formula & symmetry & case & functional & remark & total magnetic moment per atom [μB/atom] & experiment \\
\hline
manganese arsenide (MnAs) & Pnma, no. 62 & (100) surface, 10.8 Å thick film & PBE & - & 1.24 & - \\
cobalt diiodide (CoI2) & P-3m1, no. 164 & 2D sheet, 1L & LDA & - & 0.35 & - \\
ZnMn(110) surface & Pm-3m, no. 221 & 6.2 Å thick film & LDA & - & 1.60 & - \\
NiAs-type chromium monotelluride & P63/mmc, no. 194 & - & LDA & - & 1.72 & saturation moment per atom 1.15 μB (NiAs-type hexagonal, 2 K, vibrating sample magnetometry) \\
rutile vanadium dioxide(100) surface & P42/mnm, no. 136 & 6.9 Å thick film & LDA & - & 0.32 & - \\
ZnNiMn2(110) surface & P4/mmm, no. 123 & 8.2 Å thick film & PBEsol & - & 1.96 & - \\
VCrPt4 & C2/m & (100) surface, 4.2 Å film & PBE & not the ground state & 0.67 & - \\
FeNi3B2 & Fmm2 & (110) surface, 5.4 Å film & PBE & - & 0.48 & - \\
SnVSSe3 & Cm, no. 8 & 2D sheet, 1L & PBE+D3(BJ) & - & 0.14 & - \\
PdCo(110) surface & Pmmm, no. 47 & 4.2 Å thick film & optB88-vdW & - & 1.06 & - \\
Mn2LaGe2(101) surface & I4/mmm, no. 139 & 11.4 Å thick film & PBE & - & 1.00 & - \\
NiFe3(010) surface & Cmmm, no. 65 & 3.9 Å thick film & PBEsol & doubtful & 2.24 & - \\